According to PBE, GaAlSe3 (space group Pmn21) has a ΔHf of -0.61 eV per atom.
At the vdW-DF level, CdCuAl4O8 (space group F-43m, #216) (ε_biax = +1% in the (001) plane) shows an electronic DOS in a window of about ±0.4 eV centered on the Fermi energy of 0.247 states/eV per atom, a spin polarisation in the vicinity of the Fermi level of -71.45 % and a maximum spin magnetic moment on a single atom of 0.583 μ_B.
At the PBE0 level, BaPbSn2O6 (space group P4/mmm, #123) shows a calculated direct gap Eg,dir of 4.213 eV.
According to PBE, YRe2SiC (space group Cmcm) has an atomic volume of 15.7 Å3/atom.
At the PBEsol level, Mo6NiSe8 (space group R-3) shows a ΔHf of -0.44 eV per atom.
According to revPBE, CdCrTe2 (space group R3m) has an electronic DOS in a window of about ±0.2 eV centered on the Fermi energy of 0.500 states/eV per atom, a mean carrier speed at the Fermi energy of 3.553 10⁵ m/s, a spin polarisation in the vicinity of the Fermi level of 100 % and a maximum spin magnetic moment on a single atom of 3.413 μ_B.
At the PBEsol level, KInP2S7 (space group C2) (-3% biaxial strain in the (010) plane) (remark: doubtful) shows a harmonic average of the effective mass of holes over crystal directions of 0.994 m0.
According to PBE+D3, Ag3Sn (space group P-6m2, #187) has an electronic DOS in a window of about ±0.2 eV centered on the Fermi energy of 0.272 states/eV per atom and a mean carrier speed at the Fermi energy of 12.69 10⁵ m/s.
At the PBE+D3(BJ) level, InGa3Se3S (space group P3m1) shows a CBM effective mass of 0.12 m0.
According to r2SCAN, CsCl-type TiAu has an electronic DOS in a window of about ±0.2 eV centered on the Fermi energy of 0.771 states/eV per atom, a mean carrier speed at the Fermi energy of 3.682 10⁵ m/s, a spin polarisation in the vicinity of the Fermi level of 19.28 % and a maximum spin magnetic moment on a single atom of 0.822 μ_B. When TiAu (Pmma) is measured, the ordered moment is 0.15 μB (for Ti, at 2 K, by neutron diffraction, on a polycrystal).
At the PBE+U level, Sr2Cr2SiO7 (space group P21, #4) shows a ΔHf of -2.87 eV per atom.
At the PBEsol level, ordered In0.4Sc0.6N (space group C2/m, #12) shows an average In-site bond length (6 nearest neighbors) of 2.307 Å.